HSE06@PBE gives zinc-blende GaAs in F-43m a calculated widest gap near the Fermi level of 0.848 eV and a calculated gap between filled and empty levels of 0.848 eV. In the lab, it shows a band gap of 1.4 eV (300 K). r2SCAN meta-GGA predicts that W3MoS7Se in P3m1 has a calculated widest gap near the Fermi level of 0.912 eV and a calculated gap between filled and empty levels of 0.912 eV. PBE+D3(BJ) gives Al8P3As5 in R3m a calculated widest gap near the Fermi level of 1.297 eV and a calculated gap between filled and empty levels of 1.297 eV. HSE06 hybrid DFT gives trigonal Ge2Si in P3m1 (remark: doubtful: the k-points may have missed a band edge, or a crossing of bands) a calculated widest gap near the Fermi level of 1.061 eV and a calculated gap between filled and empty levels of 1.061 eV. AM05 gives hexagonal lanthanum(III) oxide (La2O3) in P6/mmm (under +2% of biaxial strain in the (0001) plane) a calculated widest gap near the Fermi level of 1.526 eV and a calculated gap between filled and empty levels of 1.526 eV. Experimentally, unstrained La2O3 (P-3m1) has a band gap of 5.4 eV (single crystal, optical absorption edge). r2SCAN meta-GGA gives a P substitutional on S (P(S)) (site 4 of 5) in 15R-zinc(II) sulfide (1 in 20) (remark: doubtful: the moment doesn't fit the electron count, so bands are partly filled on this k-mesh) a calculated widest gap near the Fermi level of 2.230 eV and a calculated gap between filled and empty levels of 0.000 eV. Experimentally, undoped ZnS (phase not stated) has a band gap of 3.7 eV (bulk). vdW-DF-cx gives I substituting for Se in Sn2S3Se in P3m1 (1 in 4) a calculated widest gap near the Fermi level of 0.671 eV and a calculated gap between filled and empty levels of 0.000 eV. r2SCAN+rVV10 predicts that In2Ga3As5 in Cm has a calculated widest gap near the Fermi level of 0.260 eV and a calculated gap between filled and empty levels of 0.260 eV. Experimentally, Ga0.6In0.4As (alloy, F-43m) has a band gap of 0.9 eV (polycrystal, direct, n-type, extrapolated to 0 K, optical absorption). LAK gives an In substitutional on Cd (In(Cd)) in rhombohedral PtCdF6 in R-3 (1 in 4) a calculated widest gap near the Fermi level of 1.361 eV and a calculated gap between filled and empty levels of 0.000 eV. HSE06@PBE predicts that Te substituting for S (site 3 of 3) in HfSSe in P3m1 (1 in 12) has a calculated widest gap near the Fermi level of 0.972 eV and a calculated gap between filled and empty levels of 0.972 eV. B3LYP predicts that a Cl substitutional on Se (Cl(Se)) in rhombohedral PbMgSSe in R3m (25% Cl) (remark: doubtful: the moment doesn't fit the electron count, so bands are partly filled on this k-mesh) has a calculated widest gap near the Fermi level of 0.542 eV, a calculated gap between filled and empty levels of 0.000 eV, a net spin moment of the cell of 0.750 μB and a largest spin moment on one atom of 0.069 μB. GGA-PBEsol gives a neutral Ba self-interstitial (Ba(i)) in B1 barium sulphide (32-atom cell) (remark: doubtful: the moment doesn't fit the electron count, so bands are partly filled on this k-mesh) a calculated widest gap near the Fermi level of 1.939 eV and a calculated gap between filled and empty levels of 0.000 eV. Experiment gives undoped BaS (rock salt, Fm-3m) a band gap of 3.78 eV (indirect).